Computed values

Crystal  Space group  Case  Functional  Result  measured
Hf3Zr2N5  R-3m  -1.5% biaxial (0001) strain at constant perpendicular cell length  MACE-MPA-0 (machine-learned potential)  energy relative to the unstrained cell 10.61 meV/atom; mean in-plane stress, positive in tension -9.953 GPa  -
rock-salt AgI  -  -  GW (G0W0 from PBE)  calculated smallest direct gap 3.318 eV  AgI (P63mc): band gap = 2.8 eV
LaFeSe3  Pm-3m  -  LDA  calculated band gap 0.00 eV  -
Ni2AuAlSb2  R3m  biaxially strained by -2.4% in the (0001) plane  r2SCAN+rVV10  density of states within about 0.2 eV of the Fermi level 0.357 states/eV per atom  -